Calculated properties

TiSSe [P-3m1], sheet, 1 layer | DFT (LDA) (remark: doubtful: it includes the strain energy of another functional's geometry) | formation energy: -1.12 eV/atom
ordered Hf0.2Ti0.8N [Immm] | PET-MAD-S 1.6 (machine-learned potential) | lowest optical phonon at the zone centre (negative if imaginary): 131.7 cm⁻¹
Sc-Cu-Ag compound Sc2CuAg [Fm-3m] | DFT-r2SCAN (remark: doubtful: it includes the strain energy of another functional's geometry) | formation energy: -0.27 eV/atom
ordered TiGe0.5Si1.5 [C222] | DFT-PBEsol | density of states within about 0.4 eV of the Fermi level: 0.362 states/eV per atom
CHfN2Nb2 (001) [Immm], d_slab = 4.7 Å | DFT-PBE | work function: 3.66 eV
Ta-Mo-Co compound Ta2MoCo [Fm-3m] | DFT-PBE | elastic Debye temperature: 345.8 K
Pt2AgCu3 [Amm2], (010) surface, 5.5 Å film | DFT-r2SCAN | work function: 4.85 eV
niobium molybdenum sulfide NbMoS4 [Cm] | r2SCAN+rVV10 | density of states within about 0.4 eV of the Fermi level: 0.478 states/eV per atom
rock-salt CrTe (001), d_slab = 14.3 Å | r2SCAN+rVV10 | net magnetic moment: 2.00 μB/atom
Sc2GeHfO7 [Cm], (010) surface, 8.8 Å film | HSEsol | theoretical band gap: 5.57 eV
AlGaInO6Sc [R3] | DFT-r2SCAN | highest zone-centre vibration of the computed cell: 680.3 cm⁻¹ | energy of mixing from ScGaAl2O6 and ScGaIn2O6 in the R3 structure: 11.74 meV/atom
ordered HfSe0.5S0.5Te, freestanding sheet | DFT-PBE (remark: doubtful) | work function: 4.71 eV
rutile MgF2 [P42/mnm], neutral F vacancy, 24-atom cell | DFT-PBEsol (remark: doubtful) | net spin moment of the cell: 1 μB | largest spin moment on one atom: 0.039 μB
LiMnVO4 [Cmcm] | DFT (LDA) (remark: not the ground state) | net magnetic moment: 0.71 μB/atom
ordered CuInS1.5Se0.5 [C2], neutral selenium on the sulfur site (Se_S) (site 2 of 2), 32-site supercell | DFT-PBEsol | mean outward shift of the defect site's first shell of neighbours: 0.105 Å | largest shift of a host atom: 0.167 Å
NS3Tl3 [R3m] | PET-MAD-S 1.6 (machine-learned potential) | volume: 24.5 Å³/atom
Ta2NbIr [Fm-3m], (110) surface, 6.8 Å film | DFT-PBEsol | work function: 4.63 eV
Ti-Ta-Re compound TiTaRe2 [Fm-3m], neutral vacant titanium site (Va_Ti), 32 atoms per supercell, pure elements as reference | DFT-PBE | formation energy: 5.64 eV
BaClF2IPb [Pm] | SevenNet-l3i5+D3(BJ) (machine-learned potential) | formation energy: -2.52 eV/atom
magnesium zinc cadmium oxide Mg4Zn2CdO7 [C2/m] | SevenNet-l3i5 (machine-learned potential) | transverse speed of sound in a polycrystal: 3.774 km/s | elastic Debye temperature: 573.5 K
ordered Ta0.25Nb0.75Ru (010) [Cmmm], d_slab = 5.9 Å | PET-MAD-S 1.6 (machine-learned potential) | surface energy: 3.17 J/m2
LiOH [P4/nmm], sheet, 5 layers | HSE06@PBE | theoretical smallest direct gap: 5.503 eV
C5Nb2Si3 [Cm], neutral vacant silicon site (Va_Si) (site 2 of 2), 30-site supercell | DFT (LDA) | density of states within about 0.4 eV of the Fermi level: 0.310 states/eV per atom
cobalt germanide CoGe [Pm-3m], (110) face, d_slab = 10.2 Å | DFT-PBEsol | net magnetic moment: 0.26 μB/atom
zinc-blende CdS [F-43m], (110) surface, 14.4 Å film | HSE06@PBE | electron affinity: 4.27 eV; vs experimental value: CdS (P63mc): electron affinity = 4.8 eV (single crystal, photoemission)
WMoSb2 [P-6m2], (11-20) surface, 3.6 Å film | PET-OMat-S (machine-learned potential) | surface energy: 1.27 J/m2
InSSbSeTe, freestanding sheet | DFT (LDA) (remark: doubtful) | ionization energy: 5.95 eV
ordered Zr0.5Ti0.5Si (100) [Pmn2_1], d_slab = 3.7 Å | DFT-r2SCAN (remark: doubtful: it includes the strain energy of another functional's geometry) | surface energy: 1.96 J/m2
Re-Fe compound ReFe3, (0001)-oriented film, ~10 Å thick ({0001} of the parent hexagonal lattice), outermost Fe replaced by Ir | DFT-PBE (remark: doubtful) | density of states within about 0.2 eV of the Fermi level: 0.875 states/eV per atom
ordered WS1.5Te0.5 [Pmn2_1] | PBE+D3(BJ) (remark: doubtful) | mean electron effective mass: 0.53 m_e
lithium yttrium aluminum silicide LiYAlSi2 [Imm2], (100) face, d_slab = 6.0 Å | PET-OMat-S (machine-learned potential) | surface energy: 0.98 J/m2
ruthenium cobalt nickel germanide RuCoNiGe6 [Imm2], (110) face, d_slab = 9.8 Å | DFT-PBEsol | work function: 4.75 eV